Simulation summary

## Ni9 Sn2 Te2 [No. 107]
DFT (r2SCAN) results
density: 9.12 g/cm³
energy above competing phases: 27 meV/atom
cohesive energy: 4.21 eV/atom
states at Fermi level: 0.45 per eV per atom

## Ga3InAs4 at +2% strain
golden rule on k·p from HSE with spin-orbit coupling, exact exchange interpolated by composition results
radiative coefficient B: 1.31 10⁻¹⁰ cm³/s

## Ba1 Be3 H2 O4 [No. 40]
DFT (r2SCAN) results
volume: 9 Å³/atom

## H|Si2|Cl at +1% strain with 16×10¹² holes per cm²
DFT (r2SCAN) results
Stark shift of the gap: -31 meV
gate voltage: -1.64 V
capacitance-equivalent thickness: 1.73 nm

## As4 Cs1 Na1 Pd4(001) [No. 12], alt. termination
DFT (r2SCAN) results
surface energy: 0.4 J/m2

## NaLiCl2 [R-3m]
a fit to the RPA's screening (on r²SCAN's bands) results
inverse range of the screening: 1.27 Å⁻¹

## Mo2 Y1 [No. 227]
DFT (PBE) results
net magnetic moment: 0.0 μB/atom

## Se1 Te1 Ti1 [No. 156], anion: Se
optB86b-vdW results
energy of hydrolysis to H2Se: -0.14 eV per H₂O

## Cu3 K2 Se3(001) [No. 129]
DFT (PBE) results
work function: 1.6 eV

## TlBiCl6 [C2]
vdW-DF3-opt2 results
volume: 29 Å³/atom

## Na2 S3 Zr1 [No. 12]
hybrid DFT (HSE06) results
theoretical band gap: 2.7 eV

## Ba6 Pd1 Pt2 Te1 [No. 12]
r²SCAN+rVV10 results
volume: 44 Å³/atom

## Al1 H4 I1 Sr1 [No. 85]
r²SCAN+rVV10 results
density: 2.87 g/cm³
energy above competing phases: 59 meV/atom
cohesive energy: 2.95 eV/atom

## rhombohedral BTO [No. 160]
PBE0 results
band gap by PBE0: 4.73 eV
measured: BaTiO3 (perovskite, P4mm): band gap 3.3 eV (approximate)

## zinc-blende mercury telluride(100), alt. termination
DFT (PBE) results
surface energy: 0.7 J/m2

## CdRh2O4 [Fd-3m]
G0W0 with the Bethe-Salpeter equation (from r²SCAN) results
theoretical optical gap by G0W0 and the Bethe-Salpeter equation: 1.91 eV
energy of the lowest direct exciton by G0W0 and the Bethe-Salpeter equation: 1.91 eV
theoretical binding energy of the exciton that the optical gap counts: 0.26 eV

## CuAl7As8 [F-43m]
DFT (r2SCAN) results
volume: 23 Å³/atom

## Si: silicon with 2 C and 1 F added, structure cf98ac
Our DFT code (PBEsol) results
energy from the start: -0.15 eV

## Al2 Cd2 S5 [No. 81]
hybrid DFT (HSE06) results
theoretical least direct gap: 3.39 eV

## BiCl3 (bismuth chloride) [No. 70]
r²SCAN+rVV10 results
net magnetic moment: 0.0 μB/atom

## ZnSe doped to 10^19.55 cm⁻³ with nitrogen and grown at 700 °C in 10^0 bar of hydrogen with the anion chemical potential a fraction 0.45 of the way from the anion-poor to the anion-rich limit
VASP (PBEsol with hybrid band edges) results
remark: an upper limit
log10 of the holes per cm³: 0.0000

## Ag on Pd(100), at 290 K and 0.5 ML/s
VASP (PBE) results
terrace barrier: 0.474 eV
descent barrier: 0.469 eV
log10 of the islands per cm²: 12.78
seed left bare at 1 ML: 19.7 %
atoms swapped into the seed: 0.0 %

## AcPdGa3 [Cmcm]
DFT (r2SCAN) results
formation energy: -0.8 eV/atom

## B1 Cs1 N2 Rb2 [No. 136]
hybrid DFT (HSE06) results
theoretical band gap: 2.4 eV

## 900 °C-grown Ge with 10^20.48/cm³ Ga doping
HSE (25% exact exchange in Si, 33% in Ge) defect energies with mass action results
log10 of the holes per cm³: 20.48

## Er1 Ni2 Sn1 [No. 194]
DFT (r2SCAN) results
formation energy: -0.5 eV/atom

## kyanite-type Al2GeO5 [No. 2]
DFT (r2SCAN) results
density: 4.43 g/cm³
energy above competing phases: -7 meV/atom
cohesive energy: 5.90 eV/atom

## As1 O5 Sb1 [No. 15]
DFT (r2SCAN) results
volume: 13 Å³/atom
measured: As1 O5 Sb1 (P212121): volume 14.04 Å³/atom (diffraction)

## GaAs:Cd,Se with 23% AlAs ([Cd] = 10^18.65 cm⁻³, [Se] = 10^16.5 cm⁻³, growth temperature 400 °C, anion share 0.42)
VASP (PBEsol with hybrid band edges) results
log10 of the holes per cm³: 18.08
supersaturation: 0.567 eV

## I2 La2 Te1 [No. 166]
vdW-DF3-opt2 results
net magnetic moment: 0.0 μB/atom

## pararammelsbergite (nickel diarsenide)
DFT (r2SCAN) results
density: 7.20 g/cm³
energy above competing phases: -53 meV/atom
cohesive energy: 3.74 eV/atom
states at Fermi level: 0.14 per eV per atom
measured: density 7.244 g/cm³ (pararammelsbergite, 298 K, X-ray diffraction)

## ZrO2 with an O3c vacancy next to two Ti atoms (Δμ(O) = −4 eV)
hybrid DFT (HSE06) results
depth of the first electron: 2.13 eV
relaxation energy of the first electron: 0.972 eV
optical depth of the first electron: 3.10 eV
correlation energy U: 0.243 eV
binding energy: 1.04 eV